DFT results

Compound; Symmetry; System; Theory; Remark; Volume [Å³ per atom]; measured
Ni2Pd3Au; Cmmm; -; PET-OMat-S (machine-learned potential); -; 14.4; -
Nb2IrPtSi2; No. 26; 1 + 1 superlattice; PBEsol; -; 14.8; -
Ga4TeSeS2; No. 156; 1 + 1 superlattice; HSE06+D3; doubtful: the cell isn't fully relaxed; 25.2; -
HfVTe4; No. 164; 1 + 1 superlattice; SCAN+rVV10; -; 27.8; -
MgZr2In; P4/mmm; -; HSE06; -; 21.8; -
rock salt CaO; No. 225; -; r2SCAN; -; 13.9; volume = 13.92 Å³/atom (300 K, diffraction)
Ba2Ca4SeTe5; No. 12; -; PBEsol; -; 33.7; -
ZrTiSe2S2; No. 11; 2 + 2 superlattice; r2SCAN+D3(BJ); -; 22.4; -
MgZnS2; No. 156; 1 + 1 superlattice; HISS; -; 21.0; -
Hf2HgN; No. 194; -; PBEsol; -; 16.2; -
Co4Mn2GaSi; No. 129; 2 + 2 superlattice; PET-OMat-S (machine-learned potential); -; 11.4; -
MgCdTe2; P4/mmm; 1 + 1 superlattice; MACE-MPA-0 (machine-learned potential); -; 28.1; -
HfTi2AlN; No. 63; -; PET-OMat-S (machine-learned potential); -; 14.9; -
CdHgTe2; No. 123; 1 + 1 superlattice; PET-OMat-S (machine-learned potential); -; 28.9; -
LaLuK2F8; No. 123; 1 + 1 superlattice; LDA; -; 14.8; -
LaYTa2O8; No. 3; 1 + 1 superlattice; HSE06; -; 13.0; -
Fe3Co; Pmmn; -; HSE06; doubtful: it relaxed to a cell whose proportions differ from the given one's by over 8%; 12.5; -
TaNbMo6; P4/mmm; 1 + 1 superlattice; MACE-MPA-0 (machine-learned potential); -; 16.3; -
ZrV2Mn; No. 123; -; r2SCAN; -; 14.8; -
Mo2AsP; No. 25; 4 + 4 superlattice; PBEsol; -; 15.0; -
LaCo2BC; No. 107; -; r2SCAN; -; 12.6; -
Ag2SnAs2; P-3m1; -; SevenNet-0 (machine-learned potential); -; 22.6; -
Sc6In2CN; P4/mmm; 2 + 2 superlattice; MACE-MPA-0 (machine-learned potential); -; 18.3; -
Sr2Zn2In4SnPb; P4mm; 1 + 1 superlattice; PBEsol; -; 26.4; -